DFT results

[GGA-PBE] ZrNbCN [#123], (110) slab, thickness t = 4.6 Å: workfunction = 2.8 eV
[vdW-DF-cx] intermetallic NiAl₃ [#166]: calculated bandgap energy = 0.0 eV; vs experiment: NiAl3 (Pnma): band gap = 0 eV (metallic, no gap)
[revTPSS] alpha-SnSe, freestanding sheet, 4L: E_vac − E_CBM = 3.7 eV; vs experiment: SnSe (orthorhombic (GeS-type, Pnma)): electron affinity = 4.03 eV ((100) face, photoemission plus optical absorption)
[GGA-PBEsol] Si₃C [#160], (112̄0) slab, thickness t = 4.9 Å: workfunction = 5.1 eV
[GGA-PBEsol] Hf₂CN [#6], vanadium incorporated on the Hf sublattice (site 1 of 6), 8.33% V substitution: average DOS within approximately ±0.4 eV of the Fermi level = 0.270 states/eV per atom
[GGA-PBEsol] Nb, (110) slab, thickness t = 4.6 Å: avg. NN distance r_NN = 2.663 angstrom, film thickness (nucleus to nucleus) = 2.103 angstrom, minimum interatomic distance = 2.663 angstrom
[HSE06@PBE] sodium cadmium chloride Na₂CdCl₄ [#55], (010) slab, thickness t = 11.8 Å: calculated bandgap energy = 5.2 eV
[r²SCAN] tantalum phosphide TaP [#187], (112̄0) slab, thickness t = 6.6 Å: workfunction = 4.2 eV
[MS2] intermetallic Na₃Bi, slab model of the (101̄0) surface, ≈9 Å thick, Na → K substitution at the outermost Na sites: workfunction = 2.2 eV
[r²SCAN] Ga₆As₅Sb [#1], neutral Sb-on-As antisite defect (site 3 of 5), supercell of 24 atoms: average outward breathing displacement of the defect's nearest neighbours = 0.110 angstrom, maximum host-atom displacement = 0.132 angstrom
[r2SCAN+rVV10] BiSbSe₃ [#160], freestanding sheet, 1-layer (remark: doubtful): VBM depth below vacuum = 5.8 eV
[GGA-PBEsol] InBNP [#160], (112̄0) slab, thickness t = 8.5 Å (remark: doubtful: it includes the strain energy of another functional's geometry): surface formation energy = 1.1 J/m^2
[GGA-PBE] tantalum carbide TaC, slab model of the (110) surface, ≈9 Å thick, Ta → Nb substitution at the outermost Ta sites: workfunction = 3.8 eV
[DFT-LDA] Ba₂OI₂ [#72], P incorporated on the O sublattice, 1 out of 10: calculated largest spacing between adjacent energy levels near the Fermi level = 1.292 eV, calculated electronic gap between occupied and empty levels = 0.477 eV
[PBE+D3(BJ)] SnGeO₄ [#113], (100) slab, thickness t = 4.6 Å: VBM depth below vacuum = 8.2 eV
[DFT-LDA] SbScSe₂Te [#160], freestanding sheet, 2L (remark: doubtful): workfunction = 4.0 eV
[GGA-PBEsol] MgGeN₂ [#160], neutral N vacancy (next to 3 Ge and 1 Mg), 28-atom cell, μ_i = μ_i(pure element): formation energy E_f = 2.7 eV
[TPSS] B1 HfC, W incorporated on the Hf sublattice, 1 out of 16 (remark: doubtful: it includes the strain energy of another functional's geometry): substitution energy E_sub = 2.0 eV
[PBEsol+D3] monoclinic InSe, freestanding sheet, 1-layer: E_vac − E_CBM = 3.8 eV; vs experiment: InSe (layered, R3m): electron affinity = 4.45 eV (few layers)
[DFT-LDA] HfVTe4 [P2/m]: net magnetization = 0.2 Bohr magnetons per atom
[WC] silver titanium germanide AgTiGe, slab model of the (101̄0) surface, about 12 Å thick, orientation given in the ordered crystal's axes, with thallium in place of the outermost silver: workfunction = 3.4 eV
[HSE06@PBE] indium telluride InTe [#194], freestanding sheet, 2L: calculated bandgap energy = 1.4 eV; vs experiment: InTe (P63/mmc): band gap = 1.8 eV (film, 2 layers, scanning tunnelling spectroscopy)
[HSE06@PBE] potassium platinum carbide K₂PtC₂ [#164], (112̄0) slab, thickness t = 7.6 Å: VBM depth below vacuum = 3.4 eV
[GGA-PBE] intermetallic TiMo [#65]: a-axis length = 3.178 angstrom, cell parameter along the b axis = 4.667 angstrom, cell length c = 4.300 angstrom, ρ_calc = 7.489 g/cm3, avg. NN distance r_NN = 2.673 angstrom, minimum interatomic distance = 2.673 angstrom